wurtzite zinc telluride in P63mc, #186 | PBE+SOC | average electron effective mass 0.08 m₀; vs measured: ZnTe (F-43m): electron mass 0.13 m_e
14H-silicon carbide | GGA-PBEsol | average electron effective mass 0.45 m₀; vs measured: SiC (alpha, wurtzite, P63mc): electron mass 0.6 m_e (300 K)
Al4P3As in I-42m, #121 | mBJ | average electron effective mass 0.35 m₀
ScAl3O6 in Cm, on the lattice of ScGa3O6 | r²SCAN (remark: doubtful) | average electron effective mass 0.59 m₀
InAl3O6 in Cm, #8, +1% biaxial strain in the (001) plane, other dimensions held | GGA-PBE | average electron effective mass 0.33 m₀
magnesium hafnate in P4mm, #99 | GGA-PBEsol | average electron effective mass 0.40 m₀
GaAl2BAs4 in Pmm2 | r²SCAN | average electron effective mass 0.37 m₀
cubic cesium lead tribromide, +2.25% shear strain between [001] and [110] | PBE+SOC (remark: doubtful: the differences between the cells may be largely numerical noise or rounding) | average electron effective mass 0.11 m₀
Si5GeN8 in Pm, +1.5% uniaxial strain along [100] | GGA-PBEsol (remark: doubtful) | average electron effective mass 0.46 m₀
B6N5P in R3, #146, -2.4% biaxial strain in the (0001) plane | GLLB-SC | average electron effective mass 0.42 m₀
BTO in Pm-3m, #221, on the lattice of BaZrO3 | AM05 | average electron effective mass 0.64 m₀; vs measured: unstrained BaTiO3 (P4mm): electron mass 6.5 m_e
LaAs3O8 in Cm, #8, at 3 GPa | LDA | average electron effective mass 1.30 m₀